First-principles data

1. lithium hexafluoroarsenate(V) (R-3): r²SCAN E_f -2.59 eV atom⁻¹
2. silicon(II) chloride (Pnma): optB86b-vdW E_f -1.11 eV atom⁻¹
3. NbSeBr (R3m): r²SCAN+D4 E_f -1.10 eV atom⁻¹
4. ZrGeO3 (R-3): rev-vdW-DF2 E_f -2.52 eV atom⁻¹
5. TlAgHfTe3 (P21/m): PBEsol E_f -0.51 eV atom⁻¹
6. LaGeSi (P-3m1): LDA E_f -0.69 eV atom⁻¹
7. LaTcPO (P4/nmm): r²SCAN E_f -2.12 eV atom⁻¹
8. KBiO2 (C2/c): r²SCAN+rVV10 E_f -1.54 eV atom⁻¹
9. Na2(OH)Br (P2_1/m): r²SCAN+rVV10 E_f -1.60 eV atom⁻¹
10. cubic cadmium(II) telluride: vdW-DF3-opt2 E_f -0.37 eV atom⁻¹; vs experiment: formation enthalpy = -101 kJ/mol (metal solution calorimetry)
11. LiTi3N4 (R-3m): r²SCAN E_f -1.68 eV atom⁻¹
12. HfTiO4 (I-4m2): r²SCAN E_f -3.52 eV atom⁻¹; vs experiment: HfTiO4 (orthorhombic alpha-PbO2 type, disordered, Pbcn): formation enthalpy = -2034 kJ/mol (powder, 298 K, oxide-melt solution calorimetry with tabulated oxide enthalpies)